First-principles data

Within r2SCAN+rVV10, CuGa₃K₂Se₆ [C2/c] is found to have a lattice constant a of 10.986 Å, a lattice constant b of 11.010 Å, a lattice constant c of 20.649 Å and a cell angle β of 97.70 degrees. Within DFT-HSE06, NaInO2 [R-3m] is found to have a formation energy of -1.7 eV/atom. Within DFT-PBEsol, copper zinc germanium selenide (Cu₂ZnGeSe₄) [I4̄] is found to have a computed band gap of 0.0 eV. Experimentally, it has a band gap of 1.38 eV (powder, diffuse reflectance). Within AM05, baddeleyite-type hafnium oxide is found to have a computed band gap of 4.0 eV. As measured, it has a band gap of 5.9 eV. Within HSE06+D3, rock-salt ytterbium monosulfide is found to have a formation energy of -2.5 eV/atom. When it is measured, the formation enthalpy is -97.9 kcal/mol (298 K). anatase titanium dioxide [I4₁/amd] was studied in BLYP, where its computed least direct gap equals 2.38 eV. When it is measured, the smallest direct gap is 3.5 eV (anatase). Within r2SCAN+rVV10, hcp zinc (remark: without LO-TO splitting) is found to have a highest zone-center phonon of 163 cm-1. In the lab, it shows a highest zone-centre phonon of 4.57 THz (hcp, 80 K, Γ3+ mode). Within r2SCAN+D3, scheelite SrWO4 [I41/a] is found to have a lattice constant a of 5.411 Å and a lattice constant c of 11.864 Å. Experiment gives it a = 5.41, c = 11.92 Å (H0_4 type). B2 ScRu [Pm-3m] was studied in optB86b-vdW, where its volume equals 16 Å³/atom. In experiments on ScRu (Pm-3m), the volume is 16.43 Å³/atom (diffraction). LiBH4 [Pnma] was studied in rev-vdW-DF2, where its formation energy equals -0.3 eV/atom. Experimentally, it has a formation enthalpy of -190.8 kJ/mol (298 K). Within HSEsol, orthorhombic FeLuO₃ is found to have a spin moment of Fe of 3.95 μB. Experiment gives FeLuO3 (P63cm) an ordered moment of 2.84 μB (for Fe, 6 K, neutron diffraction). Within DFT-PBEsol, RuIn3 [P42/mnm] is found to have a longitudinal speed of sound of 4.48 km/s, a transverse speed of sound of 2.53 km/s and a Debye temperature of 297 K. As measured, it has a Debye temperature of 258 K (single crystal, calorimetric, specific heat). Within DFT-HSE06, Ba3MgNb2O9 [P-3m1] is found to have a computed band gap of 4.4 eV. Within r2SCAN0, ClInS₄Sb₂ [C2/m] is found to have a lattice constant a of 20.335 Å, a lattice constant b of 3.831 Å, a lattice constant c of 11.824 Å and a cell angle β of 119.13 degrees. In the lab, it shows a = 19.877, b = 3.852, c = 11.484 Å (293 K, X-ray diffraction, on the paper's own axes). potassium ferrite (KFeO₂) [Pbca] was studied in r2SCAN+rVV10, where its cohesive energy equals 4.72 eV per atom. Ag₂I₃O₁₁V [Pbca] (after r2SCAN+rVV10 structural relaxation) was studied in DFT-HSE06, where its computed least direct gap equals 2.12 eV. rock-salt chromium nitride was studied in LAK, where its lattice constant a equals 4.190 Å. In experiments on CrN (Fm-3m), a = 4.148 Å (rock salt (B1), powder, varies with formation temperature, X-ray diffraction). Within r2SCAN0, As₂LiSn₂ [R3̄m] is found to have a volume of 24 Å³/atom. zircon-type lutetium phosphate was studied in HSEsol, where its bulk modulus equals 166 GPa. In the lab, it shows a bulk modulus of 169.3 GPa (Hill average of elastic constants measured by Brillouin scattering). cubic ceria was studied in PBE0, where its computed least direct gap equals 4.55 eV. Measurements on it find a smallest direct gap of 3.27 eV (cubic fluorite, powder, UV-vis absorption). AlO₈Te₂V [P2₁/c] was studied in r2SCAN0, where its computed band gap equals 5.2 eV. As measured, it has a band gap of 2.9 eV (UV-vis diffuse reflectance). Within r2SCAN+D3, LaTi2Al20 [Fd-3m] is found to have a magnetic moment of 0.0 μB/atom. Within r2SCAN+D3, zinc-blende AlAs [F-43m] is found to have an elastic constant C33 of 119 GPa, an elastic constant C44 of 58.9 GPa and an elastic constant C66 of 58.9 GPa. As measured, it has a C44 of 57.2 GPa (zinc blende, 300 K). KAsSe2 [Cc] was studied in BEEF-vdW, where its volume equals 34 Å³/atom. Experimentally, KAsSe2 (P1) has a volume of 30.79 Å³/atom (diffraction).